Calculated properties

Q: What does PBEsol give for titanium chromium carbide (TiCrC2) [R-3m] (-2.4% uniaxial strain parallel to [0001])?
A: The lattice constant a is 2.947 Å, the lattice constant c is 14.08 Å, the density is 5.827 g/cm³, the mean distance to the nearest neighbour is 2.050 Å, the shortest distance from Ti to its first shell of neighbours is 2.104 Å and the longest distance from Ti to its first shell of neighbours is 2.104 Å.

Task: estimate the WC result for hexagonal FeGe (ferromagnetic).
Answer: net magnetic moment 0.67 μB per atom
In experiments on FeGe (cubic B20, P213), the saturation moment per atom is 0.5 μB.

Q: What does MACE-MPA-0+D3(BJ) (machine-learned potential) give for cubic HfO2 [Fm-3m]?
A: The shear modulus (Hill average) is 117.4 GPa, the Young's modulus (Hill average) is 306.1 GPa, the energy relative to the P21/c structure is 55.07 meV/atom, the Poisson's ratio (Hill average) is 0.303, the longitudinal speed of sound in a polycrystal is 6.185 km/s and the transverse speed of sound in a polycrystal is 3.287 km/s.
Measurements on HfO2 (P21/c) find a shear modulus of 109.2 GPa (powder, sonic resonance at room temperature). Measurements on HfO2 (phase not stated) find a Young's modulus of 220 GPa and a Poisson's ratio of 0.25 (bulk value).

Task: estimate the PBEsol result for the Mn-Co-Ni compound MnCoNi2 [Pmmm] (-1.2% uniaxial strain parallel to [100]).
Answer: net magnetic moment 0.00 μB per atom